Computed values

Calculations on Ga4Al2N3As3 [P3m1] with LDA yield a volume of 16.0 Å³ per atom.
With LDA, we obtain for ordered Si0.5Ge2.5N4 [Pm] (-1.2% biaxial strain in the (001) plane) (remark: doubtful) a hole mass (harmonic mean over directions) of 8.873 m_e.
With r²SCAN, we obtain for cubic SrHfO3 [Pm-3m] a lowest optical phonon at the zone centre (negative if imaginary) of 43.84 cm⁻¹.
With LDA, we obtain for InGa2As2Sb [Imm2] (+2% biaxial strain in the (001) plane) a calculated band gap of 0.00 eV.
With r2SCAN0, we obtain for SnSi2O6 [C2] a calculated smallest direct gap of 6.604 eV.
With PBE, we obtain for Ga3Al4PAs6 [Cm] (-1% biaxial strain in the (100) plane) a volume of 22.9 Å³ per atom.
With PBEsol, we obtain for MgGeSb2 [Pna21] a volume of 31.2 Å³ per atom.
When unstrained InSb (ZnS type, F-43m) is measured, the band gap is 0.17 eV (298 K). With revPBE+D3(BJ), we obtain for wurtzite indium antimonide (-0.5% biaxial strain in the (11-20) plane) a calculated band gap of 0.00 eV.
With PBE, we obtain for Sr2GaVO6 [Fm-3m] a mean electron mass of 1.67 electron masses.
With vdW-DF, we obtain for GaAl2P2N [Imm2] (remark: without LO-TO splitting) a top optical phonon of 503 cm⁻¹.
With LDA, we obtain for K4PI [R-3m] (remark: doubtful: differences from other cells or methods may come from unequal k-meshes, smearings or other settings) a bulk modulus of 15 GPa.
Calculations on La4Hf3O12 [R-3] with MACE-MPA-0 (machine-learned potential) yield an energy of formation of -3.69 eV per atom.
With PBEsol, we obtain for cadmium orthotellurate [P21/c] (+3% biaxial strain in the (010) plane) a longest distance from O to its first shell of neighbours of 1.977 Å and a strain normal to the (010) plane of -2.646 %.
Calculations on ordered InSe0.5S0.5 [P3m1] (P3m1 order with 17% unlike pairs) with PET-OMat-S+D3(BJ) (machine-learned potential) yield an energy of formation of -0.54 eV per atom.
As measured, PbTiO3 (P4mm) has a volume of 12.63 Å³/atom (diffraction). With BLYP, we obtain for tetragonal PTO a volume of 14.9 Å³ per atom.
With PBE0@PBE, we obtain for K2Al2SO3 [R-3m] a calculated smallest direct gap of 4.820 eV.